First-principles data

* PtCoNi6 (space group Pmm2): r2SCAN volume per atom 11.2 A^3/atom
* CsCaBr3 (space group Cmcm): r2SCAN volume per atom 36.2 A^3/atom
* VRu2Zn (space group Immm): PET-OMAD-S (machine-learned potential) volume per atom 13.0 A^3/atom
* Ti3MoN2 (space group C2/m): PBEsol volume per atom 12.1 A^3/atom
* YbZnSn (space group P6_3mc): r2SCAN volume per atom 22.8 A^3/atom [observed: volume 23.32 Å³/atom (diffraction)]
* Pt2CuZn (space group R-3m): MACE-MPA-0 (machine-learned potential) volume per atom 14.4 A^3/atom
* YCo2Ge2 (space group P4/nmm): PBEsol volume per atom 15.2 A^3/atom
* Ta4C2SeS3 (space group Pm): rVV10 volume per atom 16.8 A^3/atom
* NiSn (space group P6_3/mmc): SevenNet-l3i5 (machine-learned potential) volume per atom 17.4 A^3/atom [observed: volume 18.18 Å³/atom (diffraction)]
* Ti2Mo3 (space group R-3m): PBEsol volume per atom 15.3 A^3/atom
* ordered SrTe0.5Se2.5 (space group Cmm2): AM05 volume per atom 26.3 A^3/atom
* TiNb3Si2 (space group Fmm2): r2SCAN volume per atom 16.0 A^3/atom
* Fr3Ag3Sb2 (space group R-3m): r2SCAN volume per atom 39.5 A^3/atom
* GdAgSi (space group P-62m): MACE-MPA-0 (machine-learned potential) volume per atom 20.7 A^3/atom
* ordered W1.5Mo1.5Al (space group Pmm2): HSE06 volume per atom 15.1 A^3/atom
* Sb2SnTeSe4 (space group P1): rev-vdW-DF2 volume per atom 32.9 A^3/atom
* Ag4In4Se3S5 (space group P1): PBEsol volume per atom 25.1 A^3/atom
* Mg4Sn3 (space group Immm): r2SCAN volume per atom 23.3 A^3/atom
* Ti3WRu4 (space group R-3m): r2SCAN volume per atom 14.5 A^3/atom
* Fr3RbCu4 (space group Pmmm): PBEsol volume per atom 35.9 A^3/atom
* Hf2AgCu (space group P4mm): r2SCAN volume per atom 18.0 A^3/atom
* Rb2WBr6 (space group Fm-3m): r2SCAN volume per atom 32.2 A^3/atom [observed: volume 32.06 Å³/atom (diffraction)]
* TiVRuSi2 (space group Pmc21): r2SCAN volume per atom 13.9 A^3/atom
* CsZnCd3PAs2 (space group Fmmm): SevenNet-l3i5 (machine-learned potential) volume per atom 27.0 A^3/atom